DFT results

## SnHg5Se4Te2 [Pmm2]
PBEsol results
electronic density of states near the Fermi level (within about 0.4 eV): 0.476 states/eV per atom

## In2AlGaSe4 [P1], +1.6% biaxial strain in the (010) plane
HSE06 results
calculated min. direct gap: 1.387 eV

## AlZnMg2 [P2_1/m], 100% unlike-species pairs, P21/m ordering
LDA results
electronic density of states near the Fermi level (within about 0.4 eV): 0.328 states/eV per atom

## BaSbAs [P2_1/m]
OFR2 results
remark: doubtful
electronic density of states near the Fermi level (within about 0.2 eV): 0.317 states/eV per atom

## Sr2HfTiSe6 [P4mm]
PBEsol results
cell volume per atom: 26.2 Å^3/atom

## NiBaO2 [Cmcm]
rigid-ion Morse (force field) results
remark: doubtful: it relaxed to a cell whose proportions differ from the given one's by over 8%
cell volume per atom: 17.2 Å^3/atom
observed: volume 15.66 Å³/atom (diffraction)

## T-NbYO4
PBEsol results
remark: doubtful
harmonic average of the effective mass of holes over crystal directions: 1.945 m_e

## Ba2ZnSeO6 [Fm-3m], +2.4% uniaxial strain along [001]
HSEsol results
calculated bandgap: 1.04 eV

## TiMo2Se3Te3 [P3m1]
r²SCAN+rVV10 results
remark: doubtful
k at 589 nm: 1.694

## Cu2SiTe3 [Cm]
optB88-vdW results
remark: doubtful: it includes the strain energy of another functional's geometry
enthalpy of formation: 0.02 eV per atom

## Cs4Au2BiP [Amm2]
PBEsol results
effective mass of electrons: 0.47 m_e

## MgZn2Cl6 [C2/m], -1.5% biaxial strain in the (001) plane
HSE06 results
remark: doubtful
harmonic average of the effective mass of holes over crystal directions: 1.036 m_e

## LiIn3P2Te2 [P-4m2]
N12 results
Hill shear modulus: 17.66 GPa
Young's modulus E in the Hill approximation: 46.38 GPa
c11: 84.64 GPa
c12: 15.99 GPa
c13: 29.80 GPa

## TiCoGe [P-62m]
PBEsol results
enthalpy of formation: -0.67 eV per atom

## SrCaLa2Ag2S6 [Pm]
r²SCAN0 results
calculated min. direct gap: 3.146 eV

## PbGeS2O8 [R-3m]
r²SCAN0 results
calculated min. direct gap: 5.504 eV

## D022 NbAl3 [I4/mmm]
HSE06 results
electronic density of states near the Fermi level (within about 0.2 eV): 0.118 states/eV per atom

## Al5CoPt4 [P4/mmm]
r2SCAN results
cell volume per atom: 13.9 Å^3/atom

## C7H7FO4 [P-1]
r²SCAN+D3(BJ) results
enthalpy of formation: -0.65 eV per atom

## Cr2FeTe4 [C2/m]
PBEsol+DMFT results
largest screened d-shell local moment in the paramagnetic phase: 3.228 μ_B
maximum equal-time d-shell moment: 3.485 μ_B

## 2H-CuGaO2 [P63/mmc], +2% uniaxial strain along [0001], other dimensions held
PBEsol results
remark: doubtful
harmonic average of the effective mass of holes over crystal directions: 3.599 m_e

## kesterite-type SnHgCu2Se4
PBEsol+D3(BJ) results
calculated bandgap: 0.00 eV
observed: SnHgCu2Se4 (tetragonal, I-42m): band gap 0.17 eV

## AgTl2Sb [Amm2]
PET-MAD-S 1.6 (machine-learned potential) results
compression modulus: 26 GPa

## RuMo3 [P21/m]
PET-OMat-S (machine-learned potential) results
enthalpy of formation: 0.22 eV per atom